| crystal | space group | case | expt. | functional | remark | result |
|---|---|---|---|---|---|---|
| CaZn2Cu4 | I4/mmm, tetragonal | - | - | PET-OMAD-S (machine-learned potential) | - | incompressibility 93 GPa |
| Ti2Al5Ag | Amm2, orthorhombic | - | - | HSE06 | - | mean atomic volume 15.9 Å^3/atom |
| InGa2BAs2P2 | Cm, monoclinic | - | - | r2SCAN | - | density 4.853 g/cm3; mean NN distance 2.231 Å; unit cell dimension a 12.89 Å; b 3.837 Å; cell length c 6.688 Å; lattice parameter β (conventional cell) 99.50 ° |
| Cs4OBrI | I4mm | - | - | r2SCAN | doubtful | hole effective mass (harmonic mean over directions) 1.112 m0 |
| Zr4GeSn3 | P-43m, cubic | - | - | HSE06 | without LO-TO splitting | top zone-centre optical mode 212 1/cm |
| La6Al2O | Fm-3m, cubic | - | - | r²SCAN+rVV10 | - | mean atomic volume 28.2 Å^3/atom |
| Co4Ni5PtCu2 | I4/mmm, tetragonal | - | - | PET-OMat-S (machine-learned potential) | - | Voigt–Reuss–Hill shear modulus 88.67 GPa; Young's modulus (Voigt–Reuss–Hill average) 229.0 GPa; max. Γ phonon freq. (computed cell) 270.7 1/cm; energy of mixing ΔE_mix (reference states: Co2Pt3Cu and Co2Ni3Cu, both in space group P4/mmm) -3.297 meV/atom; Poisson's ratio (Voigt–Reuss–Hill average) 0.291; polycrystalline longitudinal sound velocity 5.403 km/s |
| Pb5C4Ge | I-4m2 | +1% biaxial strain in the (001) plane | - | r2SCAN | - | relative change in the (001) interplanar spacing -0.979 % |
| Cu3Ni3Sn2 | Fmmm, orthorhombic | - | - | PET-OMat-S (machine-learned potential) | - | mean atomic volume 13.6 Å^3/atom |
| Mg3Ga2O6 | R3m, rhombohedral | - | - | PBEsol | - | conduction-band effective mass 0.28 m0 |
| CaAg2S2 | I4/mmm, tetragonal | - | - | PBEsol | doubtful: the cell is unstable against strain in DFT | elastic stiffness c11 77.51 GPa; elastic stiffness c12 102.1 GPa; elastic stiffness c13 43.52 GPa; elastic stiffness c33 132.8 GPa; elastic stiffness c44 -14.81 GPa |
| Ba2MgAu | P3m1, trigonal | - | - | SG4 | - | density of states within about 0.2 eV of the Fermi energy 1.085 states/eV per atom; direction-averaged ωp 2.669 eV; ωp (basal plane) 2.712 eV; unscreened plasma frequency along c 2.582 eV; mean ρ0 × λ over crystal directions 21.31 10⁻¹⁶ Ω m²; in-plane ρλ product 22.05 10⁻¹⁶ Ω m² |
| Mg2Zn2SnGeO8 | C2/m, monoclinic | - | - | MS0 | - | theoretical electronic band gap 2.73 eV |
| ceria (CeO2) | Fm-3m | +1.5% uniaxial strain along [001] | unstrained CeO2 (fluorite, Fm-3m): band gap = 3.23 eV (diffuse reflectance) | M05 | - | theoretical electronic band gap 4.38 eV |
| Ag2CuSbS4 | I-4, tetragonal | - | - | TASK | - | conduction-band effective mass 0.14 m0 |
| Ti6HfAl | P-6m2, hexagonal | - | - | PBEsol | - | incompressibility 116 GPa |
| Hf2ZrSe5S | Cm | - | - | r2SCAN | doubtful | conduction-band effective mass 0.55 m0 |
| Rb2KCl3 | P-3m1 | - | - | PBEsol | - | incompressibility 17 GPa |
| WFe | Cmmm | - | - | HSE06 | - | density of states within about 0.2 eV of the Fermi energy 0.579 states/eV per atom |
| W2TiMoS8 | Pmm2 | - | - | HSE06 | - | theoretical electronic band gap 0.00 eV |
| BeCu2GeS4 | I-42m, tetragonal | - | - | r2SCAN | - | theoretical electronic band gap 0.69 eV |
| AgGaI4 | I-4, tetragonal | - | - | r2SCAN | - | unit cell dimension a 6.497 Å; cell length c 11.68 Å; density 4.618 g/cm3; mean NN distance 2.619 Å |
| CaHOF | Pmn21, orthorhombic | - | - | r2SCAN | - | formation energy from the elements -2.84 eV atom⁻¹ |
| CsAu | Fm-3m, cubic | - | - | r2SCAN | without LO-TO splitting | top zone-centre optical mode 55 1/cm |
| Ti2NiAu | P4mm, tetragonal | - | - | PBEsol | - | elastic stiffness c13 136.3 GPa; elastic stiffness c33 220.8 GPa; elastic stiffness c44 94.64 GPa; Poisson's ratio (Voigt–Reuss–Hill average) 0.321; polycrystalline longitudinal sound velocity 5.023 km/s; S-wave velocity of the polycrystalline material 2.580 km/s |
| LiSnP | P63mc, hexagonal | - | - | LAK | doubtful: it includes the strain energy of another functional's geometry | formation energy from the elements 0.04 eV atom⁻¹ |
| VMnAl | I4mm, tetragonal | - | - | HSE06 | - | mean atomic volume 12.5 Å^3/atom |
| Ba4SSe3 | Pmmm, orthorhombic | - | - | PBEsol | - | frequency of the lowest Γ-point optical mode (negative values denote imaginary frequencies) 54.00 1/cm; ⟨ε∞⟩ 5.373; mean κ_lat (T = 300 K) 4.533 W/(m·K); average κL at 300 K (isotopically pure) 4.576 W/(m·K); static refractive index n(0) averaged over directions 2.318 |
| HfNi2P2 | P-3m1, trigonal | - | - | MACE-MPA-0 (machine-learned potential) | - | formation energy from the elements -0.90 eV atom⁻¹ |
| 1T-PdSe2 | P-3m1, trigonal | - | PdSe2 (Pbca): volume = 21.20 Å³/atom (diffraction) | r²SCAN-L | - | mean atomic volume 20.9 Å^3/atom |
| Sn3Si5 | R3m | at 4 GPa | - | BLYP | - | theoretical electronic band gap 0.00 eV |
| Cd5SSeTe3 | R3m, rhombohedral | -1.6% [0001] uniaxial strain | - | HSE06 | without LO-TO splitting | top zone-centre optical mode 275 1/cm |